{"formula": "fcc Ni", "xc": "PBE", "cell parameter a [Å]": 3.518, "theoretical density [g/cc]": 8.957, "⟨d_NN⟩ [Å]": 2.487, "measured": "a = 3.52 Å, density = 8.908 g/cm³ (298 K)"}
{"formula": "NbTa2Si6", "sg": "C222", "xc": "r2SCAN", "cell parameter a [Å]": 4.786, "b-axis length [Å]": 8.289, "unit cell dimension c [Å]": 6.562, "theoretical density [g/cc]": 7.952, "⟨d_NN⟩ [Å]": 2.568, "shortest Si–X distance (X in the first shell) [Å]": 2.550}
{"formula": "ordered AgAsS1.5Te1.5", "sg": "Cm", "case": "+0.5% equibiaxial strain in (001)", "xc": "PBE", "cell parameter a [Å]": 10.97, "b-axis length [Å]": 8.309, "unit cell dimension c [Å]": 8.469, "theoretical density [g/cc]": 4.542, "⟨d_NN⟩ [Å]": 2.478, "shortest Ag–X distance (X in the first shell) [Å]": 2.580}
{"formula": "MnBaSb2", "sg": "I4/mmm", "case": "-1.5% [001] uniaxial strain", "xc": "PBEsol", "cell parameter a [Å]": 4.406, "unit cell dimension c [Å]": 23.55, "theoretical density [g/cc]": 6.331, "⟨d_NN⟩ [Å]": 2.997, "shortest Sb–X distance (X in the first shell) [Å]": 2.682, "largest Sb–ligand distance in the first coordination shell [Å]": 3.115, "measured": "unstrained MnBaSb2 (I4/mmm): a = 4.53, c = 24.34 Å (diffraction)"}
{"formula": "D023 Al3Hf", "xc": "PBEsol", "cell parameter a [Å]": 3.968, "unit cell dimension c [Å]": 17.05, "theoretical density [g/cc]": 6.420, "⟨d_NN⟩ [Å]": 2.806, "measured": "a = 3.988, c = 17.157 Å (diffraction), density = 6.31 g/cm³ (X-ray)"}
{"formula": "Co2Fe3V3", "sg": "P-4m2", "case": "+0.5% equibiaxial strain in (001)", "xc": "PBEsol", "cell parameter a [Å]": 4.031, "unit cell dimension c [Å]": 5.612, "theoretical density [g/cc]": 7.980, "⟨d_NN⟩ [Å]": 2.435, "shortest Fe–X distance (X in the first shell) [Å]": 2.425, "largest Fe–ligand distance in the first coordination shell [Å]": 2.467}
{"formula": "Re3B", "sg": "Cmcm", "case": "under an applied pressure of 3 GPa", "xc": "PBE", "cell parameter a [Å]": 2.895, "b-axis length [Å]": 9.375, "unit cell dimension c [Å]": 7.322, "theoretical density [g/cc]": 19.03, "⟨d_NN⟩ [Å]": 2.228, "shortest Re–X distance (X in the first shell) [Å]": 2.213, "measured": "Re3B (Cmcm): a = 2.89, b = 9.313, c = 7.258 Å (diffraction, on the paper's own axes); Re3B (Cmcm) at ambient pressure: density = 19.4 g/cm³"}
{"formula": "ordered In0.75Al0.25N", "sg": "C2/m", "xc": "PBE", "cell parameter a [Å]": 10.72, "b-axis length [Å]": 3.220, "unit cell dimension c [Å]": 5.615, "theoretical density [g/cc]": 7.438, "⟨d_NN⟩ [Å]": 2.204, "conventional-cell β [deg]": 100.1}
{"formula": "Co2TaAs", "sg": "I41/amd", "xc": "PBE", "cell parameter a [Å]": 3.631, "unit cell dimension c [Å]": 32.73}
{"formula": "InP3O9", "sg": "Cc", "case": "-1.5% equibiaxial strain in (001)", "xc": "r2SCAN", "cell parameter a [Å]": 13.41, "b-axis length [Å]": 6.512, "unit cell dimension c [Å]": 9.741, "theoretical density [g/cc]": 3.442, "⟨d_NN⟩ [Å]": 1.553, "shortest O–X distance (X in the first shell) [Å]": 1.476, "measured": "unstrained InP3O9 (monoclinic, Cc): density = 3.41 g/cm³ (experimental density)"}
{"formula": "rhombohedral Sb", "sg": "R-3m", "case": "+2.4% [0001] uniaxial strain", "xc": "PBE", "cell parameter a [Å]": 4.349, "theoretical density [g/cc]": 6.317, "⟨d_NN⟩ [Å]": 2.941, "shortest Sb–X distance (X in the first shell) [Å]": 2.941, "largest Sb–ligand distance in the first coordination shell [Å]": 2.941, "strain averaged over the two transverse directions [%]": -0.451, "measured": "unstrained Sb (R-3m): a = 4.31, c = 11.279 Å (powder, 298 K); unstrained Sb (rhombohedral, R-3m): density = 6.6 g/cm³"}
{"formula": "Co2MoTiSi2", "sg": "Pmc21", "case": "under an applied pressure of 4 GPa", "xc": "PBEsol", "cell parameter a [Å]": 3.577, "b-axis length [Å]": 6.842, "unit cell dimension c [Å]": 6.001, "theoretical density [g/cc]": 7.188, "⟨d_NN⟩ [Å]": 2.338, "shortest Mo–X distance (X in the first shell) [Å]": 2.520}